Calculated properties

compound & space group & system & functional & remark & result & lab value \\
\hline
CrMo$_{4}$TaTe$_{6}$ & Pm, no. 6 & - & r2SCAN+rVV10 & - & E$_{form}$ -0.2 eV per atom & - \\
GaZr$_{2}$ & I4/mcm, no. 140 & - & r2SCAN & - & E$_{form}$ -0.5 eV per atom & formation enthalpy = -160 kJ/mol (give or take 0.022, by direct synthesis calorimetry) \\
CaMgSi & F-43m & - & r2SCAN & - & shear modulus 32 GPa; Young's modulus 78 GPa & - \\
C16TeS2 & P-1 & - & r2SCAN+rVV10 & - & ρ$_{calc}$ 2.76 g/cc; formation energy ΔE$_{cp}$ relative to the most competing phases 19 meV/atom; E$_{coh}$ per atom 6.93 eV per atom; total density of states (TDOS) at E$_{F}$ 0.02 per eV per atom & - \\
Ba$_{4}$Ir$_{3}$O$_{18}$Sr$_{2}$Ta$_{3}$ & P$\bar{3}$m1, no. 164 & - & r2SCAN & - & atomic volume 13 A^3/atom & - \\
YCoTiI7 & C2 & - & r2SCAN+U+rVV10 & - & E$_{form}$ -0.9 eV per atom & - \\
Ti11Mn8SnH8 & C2/m & double counting: fixed, bands: r2scan, kelvin: 600 & r2SCAN+DMFT at 600 K with a fixed double counting, paramagnetic & - & DMFT-calculated electronic gap of the paramagnet 0.0 eV; largest long-lived local moment along one axis in paramagnetic DMFT 0.93 μ_B; largest equal-time local moment ⟨m_z²⟩^(1/2) from dynamical mean-field theory (DMFT) 2.16 μ_B & - \\
CoFe$_{3}$HfIn$_{3}$O$_{12}$ & P6$_{3}$mc, no. 186 & - & r2SCAN+U & - & atomic volume 12 A^3/atom & - \\
Au$_{3}$Mn$_{2}$Sb$_{3}$ & P4/mmm, no. 123 & - & r2SCAN+rVV10 & - & magnetic moment per atom 0.0 μ_B/atom & - \\
Mn$_{3}$P & Pm$\bar{3}$m, no. 221 & - & r2SCAN & - & E$_{form}$ -0.3 eV per atom & - \\
Ag$_{3}$GaHgTe$_{4}$ & P$\bar{4}$3m, no. 215 & - & r2SCAN+rVV10 & - & magnetic moment per atom 0.0 μ_B/atom & - \\
BNiW & Pnma, no. 62 & - & the RPA on the bulk modulus (on r2SCAN's orbitals) & - & B$_{0}$ (RPA) 327 GPa & - \\
CdHoMnO$_{6}$Sc & P$\bar{1}$, no. 2 & - & r2SCAN+U & 4f moments left out & magnetic moment per atom 0.0 μ_B/atom & - \\
YBO$_{3}$ (yttrium borate) & R$\bar{3}$c, no. 167 & - & r2SCAN+rVV10 & - & magnetic moment per atom 0.0 μ_B/atom & - \\
Ir3V2O10 & P42/mnm & - & r2SCAN & - & ρ$_{calc}$ 9.03 g/cc; formation energy ΔE$_{cp}$ relative to the most competing phases 26 meV/atom; E$_{coh}$ per atom 5.55 eV per atom & - \\
La4As3 & I-43d & - & r2SCAN+rVV10 & - & magnetic moment per atom 0.0 μ_B/atom & - \\
GeO$_{6}$Ru$_{2}$ & P$\bar{4}$2$_{1}$m, no. 113 & - & r2SCAN & - & calculated bandgap energy 0.0 eV & - \\
Cu$_{3}$O$_{3}$Sc & P2/c, no. 13 & - & r2SCAN & - & atomic volume 12 A^3/atom & - \\
AlAsF$_{8}$ & C2/m, no. 12 & - & the RPA on formation and cohesion (on r2SCAN's orbitals) & from grey As & compound formation energy from RPA total energies -2.81 eV per atom & - \\
N$_{4}$Sr$_{3}$W & Cmcm, no. 63 & - & the learned potential PET-MAD, at its own relaxed structure and not DFT's & - & volume after relaxation with a machine learning potential 17.15 A^3/atom; ML-potential energy of formation for structures optimised with the same potential -1.095 eV per atom; ΔE$_{MLIP}$ vs. competing phases (all phases MLIP-relaxed) 95 meV/atom & - \\
NaOH·H2O & C2/m & - & HSE06 & - & calculated direct band gap 5.92 eV & - \\
AlGa$_{2}$Ho$_{4}$Si$_{2}$ & Amm2, no. 38 & - & r2SCAN & - & atomic volume 21 A^3/atom & - \\
Cr$_{2}$GeN & Cmcm, no. 63 & - & r2SCAN & - & maximum local magnetic moment 2.28 μ_B; saturation magnetisation μ_0M_s 0.00 T; magnitude of the spin polarization at the Fermi level 0.00 %; energetic preference for ferromagnetism over the lowest-lying alternative ordering -122 meV per magnetic atom & - \\
FePb$_{2}$Sb & C2/m, no. 12 & - & r2SCAN+rVV10 & the magnetic order is undecided & maximum local magnetic moment 2.90 μ_B; saturation magnetisation μ_0M_s 0.29 T; magnitude of the spin polarization at the Fermi level 17 %; energetic preference for ferromagnetism over the lowest-lying alternative ordering 0.0 meV per magnetic atom & - \\
Co$_{3}$Cu$_{2}$O$_{5}$ & Pc, no. 7 & - & r2SCAN+U & - & calculated bandgap energy 1.4 eV & - \\
Ba$_{3}$O$_{5}$Zn$_{2}$ & P4/mmm, no. 123 & - & r2SCAN & - & atomic volume 17 A^3/atom & - \\
BaFe4O7 & C2/c & - & r2SCAN+U & - & bulk modulus K 83 GPa & - \\
1T-CCl$_{2}$Sc$_{2}$ & - & - & r2SCAN & - & ρ$_{calc}$ 3.06 g/cc; formation energy ΔE$_{cp}$ relative to the most competing phases -60 meV/atom; E$_{coh}$ per atom 5.48 eV per atom & - \\
Al$_{2}$NiO$_{5}$ & P$\bar{1}$, no. 2 & - & r2SCAN+U & - & calculated bandgap energy 1.7 eV & - \\
IrMn$_{2}$Si & I$\bar{4}$m2, no. 119 & - & r2SCAN & - & atomic volume 13 A^3/atom & - \\
BaGeSn & P$\bar{3}$m1, no. 164 & (10$\bar{1}$2) surface & r2SCAN & - & surface energy 0.6 J m-2 & - \\
Sn2Nb2O5 & P-1 & - & r2SCAN+rVV10 & - & magnetic moment per atom 0.0 μ_B/atom & - \\